DFT results

- In5AlAs6 [P1], Zn substituting for In (site 2 of 5), 1 in 10: DFT (PBE) ΔE_sub 0.49 eV
- Cs2HgGeCl6 [Amm2], neutral Cs vacancy defect (VCs), 30-atom cell, from the pure elements: r2SCAN meta-GGA (remark: doubtful: it includes the strain energy of another functional's geometry) formation enthalpy 4.42 eV
- Au3Zn(111) slab [Pm-3m], 7.0 Å film: DFT (PBE) WF 4.91 eV
- Hf2TiN3 [Immm], Ta-for-Hf substitution (TaHf), 25% Ta: DFT (PBE) unit cell dimension a 3.141 Å, lattice parameter b 4.423 Å, cell parameter along the c axis 9.424 Å, average of the 6 shortest interatomic distances from the doping site 2.221 Å, relative change in mean atomic volume -1.516 %
- zinc-blende GaP [F-43m], neutral Ga-on-P antisite, 32-atom cell, P-rich: PET-OMat-S (machine-learned potential) formation enthalpy 3.35 eV
- PdTa2S3Se3, Bi substituting for Se (site 1 of 3) in a sheet, 1 in 9: DFT-LDA electronic density of states near the Fermi level (within about 0.4 eV) 0.228 states/eV per atom
- ordered Hf0.25Zr0.75O2 [I-42m], Nb-for-Zr substitution (NbZr) (site 1 of 2), 1 in 12: r2SCAN+D3(BJ) total magnetic moment per cell 1 Bohr magnetons
- ordered AlSe0.5S0.5, Cd-for-Al substitution (CdAl) (next to 1 Al and 3 S) in a sheet, 7.14% Cd: DFT (PBEsol) separation of the outermost nuclei along the surface normal 4.911 Å, average of the 4 shortest interatomic distances from the doping site 2.564 Å, areal strain based on area per atom 2.270 %
- CoCuAl(110) slab [F-43m], 7.7 Å film: DFT (PBEsol) magnetization M 0.48 μB/atom
- LaSc2BiO6 [R3], Zr substituting for Sc (site 2 of 2), 25% Zr: DFT (PBEsol) total magnetic moment per cell 0.967 Bohr magnetons, largest single-site spin moment (m_max) 0.339 Bohr magnetons
- boron nitride [P-6m2], 2D form, 1 layer: HSE06@PBE calculated Eg (direct) 6.136 eV [observed: BN (hexagonal (layered), P63/mmc): smallest direct gap = 6.42 eV (film, 300 K, photocurrent excitation spectroscopy)]
- CsRbLiInCl6 [R3m]: DFT (PBEsol) average volume per atom 26.8 Å^3/atom
- carbon(110) slab [Fd-3m], 11.4 Å film, hydrogen-capped: PET-MAD-S 1.6 (machine-learned potential) surface energy referenced to the bulk and molecular H2 -0.728 J m-2
- sodium sulfide(110) slab [Fm-3m], 11.3 Å film: PBE+D3(BJ) ionization potential (IP) 4.61 eV
- CdMg2ZnTe4 [Cm], In-for-Mg substitution (InMg) (site 2 of 2), 12.5% In: DFT (PBEsol) calculated widest DOS gap near the Fermi level EF 0.762 eV, calculated E_LUMO − E_HOMO 0.000 eV
- calcium plumbate(010) slab [Pbam], 19.8 Å film: PBE+D3 ionization potential (IP) 4.91 eV
- GaAl2N3(010) slab [Imm2], 14.1 Å film: DFT (PBEsol) average distance from each atom to its closest neighbor 1.874 Å, slab thickness between the outermost nuclei 12.59 Å, shortest nearest-neighbor distance 1.792 Å
- fcc copper(110) slab, 7.5 Å film: DFT (PBEsol) specific surface energy 1.89 J m-2 [observed: Cu (Fm-3m): mean surface energy = 1.65 J/m²]
- W3ReS8 [Pmm2], Cl substituting for S (site 4 of 4), 6.25% Cl: PBE+D3(BJ) electronic density of states near the Fermi level (within about 0.4 eV) 0.144 states/eV per atom
- NaCu7O4 [C2/m], N substituting for O (4-fold site), 1 in 8: r2SCAN meta-GGA calculated widest DOS gap near the Fermi level EF 1.074 eV, calculated E_LUMO − E_HOMO 0.000 eV
- TiAlAs [Fdd2]: r2SCAN+rVV10 calculated bandgap energy 0.00 eV
- W2Ag(010) slab [Fmmm], 8.9 Å film: DFT (PBE) electronic density of states near the Fermi level (within about 0.2 eV) 0.713 states/eV per atom
- NbWMo2Se8 [Pmm2], neutral Mo vacancy defect (VMo) (site 2 of 2), 24-atom cell: LAK electronic density of states near the Fermi level (within about 0.4 eV) 0.572 states/eV per atom
- InGaAlP3(010) slab [Cm], 4.0 Å film: DFT (PBE) CBM depth below vacuum 3.65 eV
- ordered PbSe0.125S0.875, 2D form: DFT (PBEsol) mh* (harmonic average over directions) 0.151 m0
- NbRuSb half-Heusler(110) slab, 10.9 Å film: r2SCAN meta-GGA CBM depth below vacuum 4.15 eV
- TiAlN2 [P3m1], (11-20) surface, 6.3 Å film: DFT-LDA ionization potential (IP) 3.71 eV
- PbSb2O6-type calcium metaantimonate(11-20) slab, 5.3 Å film: DFT (PBEsol) specific surface energy 1.33 J m-2
- ordered Mg0.5Zn0.5O(110) slab [P4/mmm], 6.4 Å film: HSE03 calculated Eg (direct) 3.952 eV [observed: Mg0.5Zn0.5O (alloy, P63mc): band gap = 4.5 eV (film)]
- RuAg2(111) slab [Fm-3m], 7.2 Å film: DFT-LDA magnetization M 0.63 μB/atom
- ordered Sc0.5Al0.5N(11-20) slab [P3m1], 10.0 Å film: DFT (PBE) CBM depth below vacuum 1.71 eV
- TaRe [Cmmm], neutral Re on the Ta site (ReTa), 32-atom cell: DFT-LDA mean outward displacement of first-shell atoms from the defect site -0.021 Å, largest displacement magnitude among host-lattice atoms 0.035 Å